DFT results

CuZnO2 (P3m1) by DFT (PBEsol) → elastic tensor component C13 112.7 GPa, elastic tensor component C33 220.3 GPa, elastic tensor component C44 23.70 GPa, ν (Hill average) 0.402, aggregate compressional wave velocity V_P 5.675 km s⁻¹, transverse wave speed c_T in a polycrystalline solid 2.293 km s⁻¹
diindium trioxide (R3m) by LAK → computed VBM–CBM gap 1.35 eV [experiment: In2O3 (cubic bixbyite, Ia-3): optical gap 3.75 eV]
InSc2 (P6_3/mmc) by DFT (PBEsol) → average volume per atom 22.3 Å^3/atom
In2Ca3P4 (Pnnm) by SevenNet-0 (machine-learned potential) → Voigt–Reuss–Hill shear modulus 24.05 GPa, Hill Young's modulus E_H 62.59 GPa
Zn3MgO4 (P3m1), +3% biaxial strain in the (0001) plane, other dimensions held by PBE+D4 → hole effective mass m_h* harmonically averaged over directions 0.776 mₑ
PtHfSi (F-43m) by DFT (PBEsol) → elastic tensor component C44 88.86 GPa, ν (Hill average) 0.319, aggregate compressional wave velocity V_P 4.754 km s⁻¹, transverse wave speed c_T in a polycrystalline solid 2.454 km s⁻¹, θ_D from the mean sound velocity 309.6 K
Cu7Mo6 (R-3m) by DFT (LDA) → DOS near E_F (about ±0.4 eV) 0.797 states/eV per atom
HgCd3S3Se (Pm) by DFT (PBEsol) → hole effective mass m_h* harmonically averaged over directions 0.144 mₑ, Voigt–Reuss–Hill shear modulus 16.13 GPa, Hill Young's modulus E_H 44.32 GPa
YLu2F9 (P-3m1) by DFT (PBEsol) (remark: without LO-TO splitting) → highest Γ-point phonon frequency 579 1/cm
ThRh2Si2 (I4/mmm), +1.2% biaxial strain in the (100) plane by DFT (r2SCAN) (remark: without LO-TO splitting) → highest Γ-point phonon frequency 378 1/cm
SnZrPb2O6 (P4mm), -3.6% uniaxial strain along [001] by HSE06@PBE → computed smallest direct gap 3.618 eV
GaInPSb (P3m1), +2% biaxial strain in the (0001) plane, other dimensions held by DFT (PBE) → lowest optical phonon frequency at Γ (imaginary shown as negative) 43.08 1/cm
Ga2PSb (P-4m2), +1.5% biaxial strain in the (001) plane by DFT (PBEsol) → lattice strain Δd/d_0 of the (001) planes -1.323 %
AlInSc2N4 (P3m1) by DFT (PBEsol) → effective mass of electrons 0.25 mₑ
Co2CdMgO4 (P3m1) by DFT (PBE) (remark: not the ground state) → D_calc 5.064 g/cc, mean nearest-neighbour distance 2.007 Å, cell length a 3.326 Å, cell parameter along the c axis 21.81 Å, ⟨d⟩ from the Co site to its 4 NNs 1.992 Å
rhombohedral BaTiO3 (R3m) by DFT (PBEsol) → cell length a 5.658 Å, cell parameter along the c axis 6.956 Å, D_calc 6.025 g/cc, mean nearest-neighbour distance 2.061 Å [experiment: a = 5.655, c = 6.953 Å (diffraction); BaTiO3 (phase not stated): density 6.02 g/cm³ (with 0.45 wt% Fe2O3)]
Al2CuNi (P4/mmm), +3% uniaxial strain along [001] by PET-OMat-S (machine-learned potential) → E_strained − E_unstrained 1.852 meV atom⁻¹, tension-positive uniaxial stress 1.501 GPa
Bi4NO4Br (C2/m), -4.5% uniaxial strain along [010] by DFT (PBE) → E_strained − E_unstrained 14.88 meV atom⁻¹, tension-positive uniaxial stress -5.418 GPa
InGaAl2O6 (R3), -1% biaxial strain in the (0001) plane by DFT (PBE) → cell length a 5.032 Å, cell parameter along the c axis 13.67 Å, D_calc 5.559 g/cc, mean nearest-neighbour distance 1.929 Å, shortest In–neighbor distance in the first coordination shell 2.086 Å, maximum first-shell bond length around indium 2.281 Å
Ir4Mo2NbTaSi4 (Pm) by DFT (PBE) → net magnetic moment μ 0.09 μB per atom
AgW (Cmmm) by DFT (PBEsol) → average volume per atom 16.1 Å^3/atom
4H-ZnS (P63mc), started as P63mc (form 1) by PET-MAD-S 1.6 (machine-learned potential) → average volume per atom 19.6 Å^3/atom [experiment: volume 19.81 Å³/atom (4-layer polytype, diffraction)]
Li4ZrS3O (Cmc21), +1.6% uniaxial strain along [100] by HSE06@PBE → computed VBM–CBM gap 3.79 eV
monoclinic HfO2 (P21/c), +5.4% shear strain between [001] and [010] by optB88-vdW → effective mass of electrons 1.57 mₑ
Ga5As4Sb (I-4m2) by DFT (r2SCAN) → hole effective mass m_h* harmonically averaged over directions 0.095 mₑ
TaZrSi2 (Pmm2) by DFT (LDA) (remark: doubtful: the average over energy may be far from the value at the Fermi level itself, and can even change the other way) → DOS near E_F (about ±0.2 eV) 0.551 states/eV per atom
MnNaH3 (Pm-3m), +1.5% biaxial strain in the (111) plane, other dimensions held by DFT (PBE) (remark: not the ground state) → net magnetic moment μ 0.00 μB per atom
GaZnCuSb2 (Pmmm) by DFT (LDA) (remark: doubtful: it includes the strain energy of another functional's geometry) → enthalpy of formation 0.30 eV per atom
GdNaO2 (I4_1/amd), +1% biaxial strain in the (001) plane by DFT (PBE) → lowest optical phonon frequency at Γ (imaginary shown as negative) 77.37 1/cm
TiSnSe4 (P-3m1) by DFT (LDA) → DOS near E_F (about ±0.2 eV) 0.192 states/eV per atom, Voigt–Reuss–Hill shear modulus 25.50 GPa, Hill Young's modulus E_H 65.62 GPa, elastic tensor component C11 121.4 GPa, elastic tensor component C12 33.75 GPa, elastic tensor component C13 27.23 GPa
CaZnAsI (Pmm2) by PBE+D3(BJ) → average volume per atom 34.2 Å^3/atom
W3MoGeSi7 (Pm) by LAK → computed VBM–CBM gap 0.00 eV